First-principles data

crystal & space group & case & method & remark & result & lab value \\
\hline
GaBP2 & R3m & - & DFT-r2SCAN & - & frequency of the lowest Γ-point optical mode (negative values denote imaginary frequencies) 138.6 cm^-1; orientation-averaged phonon thermal conductivity at 300 K 51.00 W/(m K); κ$_{lat}$ ⊥ c at 300 K 51.88 W/(m K); lattice thermal conductivity κ$_{L}$ along c at 300 K 49.24 W/(m K); directionally averaged lattice thermal conductivity at 300 K without isotope scattering 55.31 W/(m K) & - \\
Cu$_{2}$MgSe$_{2}$SiTe$_{2}$ & Fmm2 & - & DFT-PBEsol & - & frequency of the lowest Γ-point optical mode (negative values denote imaginary frequencies) 43.35 cm^-1 & - \\
Cu$_{2}$S$_{2}$SeSn & Cmc2$_{1}$ & - & PET-OMat-S (machine-learned potential) & - & frequency of the lowest Γ-point optical mode (negative values denote imaginary frequencies) 45.86 cm^-1; orientation-averaged phonon thermal conductivity at 300 K 3.453 W/(m K); directionally averaged lattice thermal conductivity at 300 K without isotope scattering 3.494 W/(m K) & - \\
La$_{2}$MnO$_{2}$ & I4/mmm & - & DFT-PBEsol & not the ground state & frequency of the lowest Γ-point optical mode (negative values denote imaginary frequencies) 91.40 cm^-1 & - \\
BiRhI6 & C2 & -2.25% uniaxial strain along [100], other dimensions held & r2SCAN+D3(BJ) & - & frequency of the lowest Γ-point optical mode (negative values denote imaginary frequencies) 20.87 cm^-1 & - \\
N$_{2}$Sr$_{3}$ & R$\bar{3}$c & - & DFT-r2SCAN & - & frequency of the lowest Γ-point optical mode (negative values denote imaginary frequencies) 89.40 cm^-1; orientation-averaged phonon thermal conductivity at 300 K 4.044 W/(m K); κ$_{lat}$ ⊥ c at 300 K 3.837 W/(m K); lattice thermal conductivity κ$_{L}$ along c at 300 K 4.458 W/(m K); directionally averaged lattice thermal conductivity at 300 K without isotope scattering 4.052 W/(m K) & - \\
CuPtSr & P$\bar{6}$m2 & - & PET-OMAD-S (machine-learned potential) & - & frequency of the lowest Γ-point optical mode (negative values denote imaginary frequencies) 104.3 cm^-1 & - \\
S$_{4}$SeSr$_{5}$ & C2/m & - & DFT-r2SCAN & - & frequency of the lowest Γ-point optical mode (negative values denote imaginary frequencies) 79.47 cm^-1; orientation-averaged phonon thermal conductivity at 300 K 6.975 W/(m K); directionally averaged lattice thermal conductivity at 300 K without isotope scattering 7.048 W/(m K) & - \\
wolframite InO$_{4}$Ta & P2/c & under biaxial strain of +0.5% in the (001) plane & HSE12s & - & frequency of the lowest Γ-point optical mode (negative values denote imaginary frequencies) 113.1 cm^-1 & - \\
Al$_{2}$GaN$_{3}$ & Imm2 & uniaxial [001] strain of +1.5%, laterally clamped & DFT-PBEsol & - & frequency of the lowest Γ-point optical mode (negative values denote imaginary frequencies) 208.4 cm^-1; mean electronic dielectric constant ε$_{∞}$ 5.029; static refractive index n(0) averaged over directions 2.243 & Al2GaN3 (alloy, P63mc): refractive index = 2.176 (film, in the basal plane, prism coupling at 632.8 nm) \\
As$_{4}$Ga$_{4}$InP & R3m & at 3 GPa & DFT-PBEsol & - & frequency of the lowest Γ-point optical mode (negative values denote imaginary frequencies) 34.22 cm^-1 & - \\
AlCoMn$_{2}$ & F$\bar{4}$3m & uniaxial [001] strain of +1%, laterally clamped & DFT-r2SCAN & - & frequency of the lowest Γ-point optical mode (negative values denote imaginary frequencies) 164.5 cm^-1 & - \\